First-principles data

compound & symmetry & case & expt. & functional & remark & average volume per atom [A^3/atom] \\
\hline
sudburyite (palladium antimonide) & P6$_{3}$/mmc & P63/mmc symmetry prior to optimization & volume 20.10 Å³/atom (diffraction) & MACE-MPA-0 (machine-learned potential) & - & 21 \\
GaAl$_{2}$N$_{2}$P & P2$_{1}$ & under uniaxial strain of +2% in the [100] direction & - & PET-OMAD-S (machine-learned potential) & - & 13 \\
HfZr$_{3}$S$_{8}$ & Cmmm & - & - & MACE-MPA-0 (machine-learned potential) & doubtful: it relaxed to a cell whose proportions differ from the given one's by over 8% & 20 \\
K$_{2}$CdHgBr$_{6}$ & P4/mmm & at 4.5 GPa & - & GGA-PBE & - & 31 \\
InTe$_{2}$ & P$\bar{3}$m1 & biaxial ε$_{∥}$ = +1%, (001) plane & - & PW91 & - & 32 \\
HfWO$_{4}$ & Pc & under uniaxial strain of +2% in the [001] direction & - & GGA-PBEsol & - & 11 \\
ScLa$_{2}$AlO$_{6}$ & R3 & - & - & GGA-PBEsol & - & 13 \\
CsRbAg$_{2}$F$_{6}$ & P4/mmm & P4/mmm chemical order, 67% hetero-pairs & - & MACE-MPA-0 (machine-learned potential) & - & 18 \\
K$_{2}$ZrWO$_{6}$ & P4/mmm & - & - & GGA-PBEsol & - & 13 \\
double perovskite LiLa$_{2}$RuO$_{6}$ & - & biaxial ε$_{∥}$ = +1.5%, (100) plane & unstrained LiLa2RuO6 (P21/c): volume 12.20 Å³/atom (diffraction) & GGA-PBE & not the ground state & 13 \\
HfZrO$_{4}$ (HZO) & Pc & under uniaxial strain of +2.4% in the [010] direction & - & GGA-PBE & - & 12 \\
MgZnO$_{2}$ & R$\bar{3}$m & biaxial ε$_{∥}$ = +1%, (0001) plane & - & revPBE+D3(BJ) & - & 10 \\
InAlN$_{2}$ & P3m1 & - & - & PET-OMat-S (machine-learned potential) & - & 13 \\
shandite-type Ni$_{3}$Tl$_{2}$S$_{2}$ & - & biaxial ε$_{∥}$ = -1.5%, (10$\bar{1}$0) plane & - & GGA-PBEsol & - & 16 \\
Ni$_{4}$Si$_{3}$Ge & Pm & under uniaxial strain of +1% in the [100] direction & - & GGA-PBE & - & 13 \\
MgAgAs-type LuNiSb & - & - & volume 20.04 Å³/atom (diffraction) & MACE-MPA-0 (machine-learned potential) & - & 20 \\